Simulation summary

r2SCAN+D3(BJ)-ATM gives a neutral F interstitial in MgCd3Hg4Te8 in Pmm2 (32-atom cell) a calculated width of the largest electronic gap close to E_F of 0.429 eV and a calculated highest occupied to lowest unoccupied eigenvalue gap of 0.000 eV.

rMS-RPBEl predicts that BaSrS₂O₈ in P-3m1 has a calculated width of the largest electronic gap close to E_F of 5.920 eV and a calculated highest occupied to lowest unoccupied eigenvalue gap of 5.920 eV.

HSE06+D3(BJ) predicts that I substituting for Se in GeSe2 in C2/m (1 in 24) has a calculated width of the largest electronic gap close to E_F of 1.074 eV, a calculated highest occupied to lowest unoccupied eigenvalue gap of 0.090 eV, a M_tot per cell of 1 μ_B and a maximum site-projected spin moment of 0.106 μ_B. In the lab, undoped GeSe2 (amorphous) shows an optical gap of 2.2 eV (optical absorption).

HSE predicts that Sc₂In₂GaN₅ in Immm has a calculated width of the largest electronic gap close to E_F of 1.994 eV and a calculated highest occupied to lowest unoccupied eigenvalue gap of 1.994 eV.

r²SCAN gives a neutral Li interstitial in Ge2STe in Cc (32-atom cell) a calculated width of the largest electronic gap close to E_F of 0.439 eV and a calculated highest occupied to lowest unoccupied eigenvalue gap of 0.000 eV.

HSE gives Te substituting for Al in zinc-blende AlP in F-43m (6.25% Te) (remark: doubtful) a calculated width of the largest electronic gap close to E_F of 0.750 eV, a M_tot per cell of 0.250 μ_B and a maximum site-projected spin moment of 0.070 μ_B. When undoped AlP (cubic, F-43m) is measured, the band gap is 2.4 eV (298 K).

HSE12 gives FeTeO3F in P21/c (remark: not the ground state) a calculated width of the largest electronic gap close to E_F of 4.058 eV, a calculated highest occupied to lowest unoccupied eigenvalue gap of 4.058 eV and a maximum site-projected spin moment of 4.218 μ_B.

r2SCAN0 gives ordered In₀.₂Ga₀.₈N in Imm2 a calculated width of the largest electronic gap close to E_F of 3.114 eV and a calculated highest occupied to lowest unoccupied eigenvalue gap of 3.114 eV. As measured, In0.2Ga0.8N (alloy, P63mc) has a band gap of 2.4 eV (film, 298 K, n-type, corrected for Fermi energy using interpolated electron mass, resonant Raman scattering).

HSE gives neutral antisite lithium on the cadmium sublattice (Li_Cd) (site 2 of 2) in LiCd₂AlSe₄ in I-4 (40-atom simulation cell) (remark: doubtful: the run may have ended in a false, metastable or unconverged electronic or spin state) a calculated width of the largest electronic gap close to E_F of 2.792 eV and a calculated highest occupied to lowest unoccupied eigenvalue gap of 0.000 eV.

HSE predicts that a substitutional selenium impurity at the phosphorus site (Se_P) in K₂NaInP₂ in C2/c (1 out of 8) (remark: doubtful: the moment doesn't fit the electron count, so bands are partly filled on this k-mesh) has a calculated width of the largest electronic gap close to E_F of 1.572 eV, a calculated highest occupied to lowest unoccupied eigenvalue gap of 0.000 eV, a M_tot per cell of 0.750 μ_B and a maximum site-projected spin moment of 0.091 μ_B.

r2SCAN+D3(BJ)-ATM predicts that a neutral interstitial hydrogen atom (Hᵢ) in CaCuW₂O₈ in P-1 (36-atom simulation cell) has a calculated width of the largest electronic gap close to E_F of 1.021 eV and a calculated highest occupied to lowest unoccupied eigenvalue gap of 0.000 eV.

HSE gives a neutral native tellurium interstitial (Teᵢ) in Cd₈S₆SeTe in R3m (48-atom simulation cell) a calculated width of the largest electronic gap close to E_F of 0.920 eV and a calculated highest occupied to lowest unoccupied eigenvalue gap of 0.920 eV.

r²SCAN predicts that a substitutional manganese impurity at the selenium site (Mn_Se) (3-fold site) in Bi₂Se₃O₁₀ in C2/c (1 out of 6) has a calculated width of the largest electronic gap close to E_F of 2.141 eV and a calculated highest occupied to lowest unoccupied eigenvalue gap of 2.141 eV.

HSE gives a neutral vacant lead site (Va_Pb) (site 2 of 3) in MgPb₃S₃Se in P1 (32-atom simulation cell) a calculated width of the largest electronic gap close to E_F of 1.433 eV and a calculated highest occupied to lowest unoccupied eigenvalue gap of 0.000 eV.

r²SCAN predicts that a neutral In vacancy in zinc-blende InP in F-43m (32-atom cell) (remark: doubtful: the moment doesn't fit the electron count, so bands are partly filled on this k-mesh) has a calculated width of the largest electronic gap close to E_F of 0.753 eV and a calculated highest occupied to lowest unoccupied eigenvalue gap of 0.000 eV. As measured, undoped InP (cubic (-43m), F-43m) has a band gap of 1.35 eV.

HSE predicts that a substitutional chlorine impurity at the selenium site (Cl_Se) (site 1 of 8) in a sheet of Hf₃Ti₂Se₈Te₂ (1 out of 16) has a calculated width of the largest electronic gap close to E_F of 0.235 eV and a calculated highest occupied to lowest unoccupied eigenvalue gap of 0.000 eV.

PBEsol+SOC predicts that chalcopyrite CdGeP2 in I-42d has a calculated width of the largest electronic gap close to E_F of 0.760 eV and a calculated highest occupied to lowest unoccupied eigenvalue gap of 0.760 eV. Experiment gives it a band gap of 1.8 eV.

r2SCANh predicts that neutral antisite sulfur on the selenium sublattice (S_Se) (site 4 of 4) in Ge₆SSe₄Te in P3m1 (36-atom simulation cell) has a calculated width of the largest electronic gap close to E_F of 0.596 eV and a calculated highest occupied to lowest unoccupied eigenvalue gap of 0.596 eV.

r²SCAN gives Al₂SnTe in I-42d a calculated width of the largest electronic gap close to E_F of 1.385 eV and a calculated highest occupied to lowest unoccupied eigenvalue gap of 1.385 eV.

MS-B86bl predicts that a substitutional calcium impurity at the magnesium site (Ca_Mg) (site 2 of 2) in Mg₃Zn₄O₇ in Imm2 (1 out of 6) has a calculated width of the largest electronic gap close to E_F of 1.876 eV and a calculated highest occupied to lowest unoccupied eigenvalue gap of 1.876 eV.

LDA gives a substitutional bismuth impurity at the sulfur site (Bi_S) in GaS in R-3m (1 out of 26) a calculated width of the largest electronic gap close to E_F of 1.015 eV and a calculated highest occupied to lowest unoccupied eigenvalue gap of 0.000 eV. Experiment gives GaS (3-layer polytype, R-3m) a band gap of 2.55 eV (film, room-temperature photoluminescence).

r2SCAN+rVV10 predicts that N substituting for S in K2Li2SSe in P4mm (1 in 4) (remark: doubtful) has a calculated width of the largest electronic gap close to E_F of 1.134 eV.

HSE gives a substitutional calcium impurity at the titanium site (Ca_Ti) in ramsdellite TiO₂ (doped with 25% calcium) (remark: doubtful) a calculated width of the largest electronic gap close to E_F of 1.873 eV. Experimentally, TiO2 (TiO2(B)) has a band gap of 3.0 eV (n-type).

MN15 gives a substitutional mercury impurity at the indium site (Hg_In) in Sc₂InN₃ in P2/m (1 out of 4) a calculated width of the largest electronic gap close to E_F of 0.789 eV, a calculated highest occupied to lowest unoccupied eigenvalue gap of 0.000 eV, a M_tot per cell of 1 μ_B and a maximum site-projected spin moment of 0.242 μ_B.